{"formula": "Cu2Ni", "sg": "Fm-3m", "xc": "PBE", "formation enthalpy [eV per atom]": 0.44}
{"formula": "Hf2S3Se4Sn2Te", "case": "2D sheet", "xc": "SevenNet-l3i5 (machine-learned potential)", "mixing energy relative to isostructural HfSnS2Se2 and HfSnTe2Se2 sheets [meV per atom]": -10.06}
{"formula": "tungsten carbide", "case": "film, in (11-20) orientation,, t ≈ 9 Å, outermost C atoms replaced with P", "xc": "optB88-vdW", "calculated band gap E_g [eV]": 0.00}
{"formula": "Al8Fe4Th", "sg": "C2/m", "xc": "r²SCAN", "D(E) averaged from about 0.4 eV below to about 0.4 eV above E_F [states/eV per atom]": 0.512, "electron spin polarization in an energy window around E_F [%]": -36.00, "largest atomic spin magnetic moment [Bohr magnetons]": 2.013, "measured": "Al8Fe4Th (I4/mmm): ordered moment 1 μB (powder, for Fe, 1.5 K, neutron diffraction)"}
{"formula": "silver indium telluride", "sg": "R3m", "case": "(11-20) slab, 6.9 Å slab", "xc": "PBE+D3(BJ)", "CBM depth below vacuum [eV]": 4.53}
{"formula": "gold", "case": "film, in (111) orientation,, ca. 7 Å thick", "xc": "PBEsol", "D(E) averaged from about 0.2 eV below to about 0.2 eV above E_F [states/eV per atom]": 0.317}
{"formula": "molybdenum sulfide selenide", "sg": "C2/m", "xc": "r²SCAN", "remark": "doubtful: it includes the strain energy of another functional's geometry", "formation enthalpy [eV per atom]": -0.85}
{"formula": "hexagonal cesium magnesium trichloride", "case": "neutral interstitial Cu (Cu_i), 30 atoms/cell", "xc": "HSE06", "calculated maximum bandgap in the neighbourhood of the Fermi energy [eV]": 3.508, "calculated gap between the highest occupied and lowest unoccupied levels [eV]": 0.812, "total spin magnetic moment of the cell [Bohr magnetons]": 1, "largest atomic spin magnetic moment [Bohr magnetons]": 0.197, "measured": "undoped CsMgCl3 (P63/mmc): band gap 8.5 eV"}
{"formula": "AgAu2Pt3", "sg": "Amm2", "xc": "BLYP", "remark": "doubtful: it includes the strain energy of another functional's geometry", "formation enthalpy [eV per atom]": 0.14}
{"formula": "t-hafnium dioxide", "case": "(1 0 0) slab, 8.9 Å slab", "xc": "PBEsol", "calculated band gap E_g [eV]": 3.27, "measured": "HfO2 (phase not stated): band gap 5.6 eV (approximate, gate dielectric)"}
{"formula": "HfPtS4", "sg": "C2/m", "case": "sheet, 1 layer", "xc": "PBE+D3(BJ)", "calculated band gap E_g [eV]": 0.84}
{"formula": "calcite-type aluminum orthoborate", "sg": "R-3c", "case": "Si dopant on an Al site (Si_Al), 1-in-8 replacement", "xc": "r2SCAN+rVV10", "total spin magnetic moment of the cell [Bohr magnetons]": 1, "largest atomic spin magnetic moment [Bohr magnetons]": 0.294}
{"formula": "PPbTe3", "case": "2D sheet", "xc": "PBEsol", "valence band maximum below the vacuum level [eV]": 5.08}
{"formula": "Zn5S2SeTe2", "sg": "Imm2", "xc": "PET-OMat-S+D3(BJ) (machine-learned potential)", "lowest zone-center optical phonon frequency (negative if imaginary) [1/cm]": 41.71}
{"formula": "gallium(II) telluride", "sg": "R3m", "case": "2D sheet, layer number N = 1", "xc": "r2SCAN+D3(BJ)", "valence band maximum below the vacuum level [eV]": 5.57, "measured": "GaTe (C2/m): ionisation energy 4.95 eV"}
{"formula": "PZT 50/50", "sg": "Pm", "case": "neutral O monovacancy (V_O) (next to 2 Ti), 30 atoms/cell", "xc": "HSEsol", "calculated maximum bandgap in the neighbourhood of the Fermi energy [eV]": 1.737, "calculated gap between the highest occupied and lowest unoccupied levels [eV]": 1.550}
{"formula": "GeO4Si", "sg": "P21", "xc": "PBE", "lattice constant a [Å]": 5.064, "lattice parameter b [Å]": 5.101, "unit-cell edge length c [Å]": 7.136, "ρ [g cm⁻³]": 2.967, "average distance from each atom to its closest neighbor [Å]": 1.685, "conventional unit-cell parameter β [deg]": 90.26}
{"formula": "Al4TaTi", "sg": "P2/m", "xc": "PET-OMat-S (machine-learned potential)", "formation enthalpy [eV per atom]": -0.34}
{"formula": "NiCu2Al3", "sg": "P2/m", "case": "neutral Al vacancy (next to 4 Cu and 4 Ni), 24-atom cell", "xc": "PBE", "mean outward relaxation of the nearest neighbours around the defect [Å]": -0.035, "largest displacement magnitude among host-lattice atoms [Å]": 0.179}
{"formula": "Co2In9K", "sg": "P6/mmm", "xc": "PBE", "formation enthalpy [eV per atom]": -0.08}
{"formula": "AlB2GaN4", "sg": "P3m1", "case": "(11-20) slab, 7.2 Å slab", "xc": "PBE0@PBE", "calculated direct gap E_g,dir [eV]": 4.162}
{"formula": "Al5CuMoW", "sg": "P4/mmm", "case": "Nb dopant on a W site (Nb_W), 1-in-4 replacement", "xc": "PBE", "D(E) averaged from about 0.4 eV below to about 0.4 eV above E_F [states/eV per atom]": 0.209}
{"formula": "Mo3S4Se2", "case": "2D sheet", "xc": "PBEsol", "remark": "doubtful: it includes the strain energy of another functional's geometry", "formation enthalpy [eV per atom]": -0.88}
{"formula": "InAlSb2", "sg": "R3m", "xc": "LDA", "calculated band gap E_g [eV]": 0.47}
{"formula": "AgBr3Cl3Cs2In", "sg": "Fmm2", "xc": "PET-OMat-S+D3(BJ) (machine-learned potential)", "maximum zone-centre phonon frequency ω_max of the modelled cell [1/cm]": 236.6}
{"formula": "O4SiSn", "sg": "P2", "xc": "MACE-MPA-0 (machine-learned potential)", "formation enthalpy [eV per atom]": -2.22}
{"formula": "Ga2SeTe", "sg": "P63mc", "case": "2D sheet, layer number N = 1", "xc": "SCAN", "remark": "doubtful", "CBM depth below vacuum [eV]": 4.03}
{"formula": "As3BGaIn", "sg": "P3m1", "case": "(11-20) slab, 5.9 Å slab", "xc": "LDA", "CBM depth below vacuum [eV]": 4.79}
{"formula": "titania", "sg": "Pnma", "case": "(0 1 0) slab, 5.5 Å slab", "xc": "HSE06", "valence band maximum below the vacuum level [eV]": 8.94, "measured": "TiO2 (anatase, I41/amd): ionisation energy 7.3 eV (valence band maximum relative to vacuum)"}
{"formula": "sodium molybdate", "sg": "I41/amd", "case": "Mn dopant on a Na site (Mn_Na), 1-in-8 replacement", "xc": "PBEsol", "substitution energy [eV]": 3.08}
{"formula": "sinoite (disilicon dinitride oxide)", "xc": "HSE06@PBE", "calculated band gap E_g [eV]": 6.51}
{"formula": "MgO4Zn3", "sg": "Pm-3m", "case": "neutral O monovacancy (V_O) (next to 2 Mg and 4 Zn), 32 atoms per supercell, pure elements as reference", "xc": "PBE", "defect formation enthalpy ΔH_f [eV]": 4.52}